| compound | symmetry | case | functional | remark | result | experiment |
|---|---|---|---|---|---|---|
| PtPdTl | C2/m, no. 12 | - | r2SCAN | - | density of states within about 0.2 eV of the Fermi energy 0.309 states/eV per atom | - |
| InAl<sub>2</sub>P<sub>3</sub> | Imm2, no. 44 | pressure: 3 GPa | PBEsol | without LO-TO splitting | highest-frequency Γ mode without LO–TO splitting 460 cm⁻¹ | - |
| ZnS | P3m1, no. 156 | (11-20) plane strained biaxially by +2%, remaining dimensions unchanged | PBEsol | without LO-TO splitting | highest-frequency Γ mode without LO–TO splitting 322 cm⁻¹ | unstrained ZnS (F-43m): highest zone-centre phonon = 277 cm⁻¹ (Raman scattering at room temperature) |
| Nb<sub>3</sub>Ru | Pm-3n, no. 223 | - | SCAN+rVV10 | - | density of states within about 0.2 eV of the Fermi energy 0.656 states/eV per atom; ΔE relative to P4/mmm -1.70 meV per atom | - |
| MgSnCl<sub>6</sub> | R-3, no. 148 | - | PBEsol+U | - | harmonic mean of the directional hole effective masses 0.950 m_e | - |
| Mg2ScZn | F-43m | - | HSE06 | - | density of states within about 0.2 eV of the Fermi energy 0.360 states/eV per atom; avg. Fermi velocity v<sub>F</sub> 7.365 10⁵ m/s | - |
| CsScO2 | P63/mmc | - | r2SCAN | - | electron effective mass m* 0.44 m_e | - |
| K<sub>2</sub>AuBr<sub>4</sub> | P4/mmm, no. 123 | - | PBEsol | doubtful: a missing or small moment may come from starting with too little spin, or none | density of states within about 0.4 eV of the Fermi energy 0.286 states/eV per atom | - |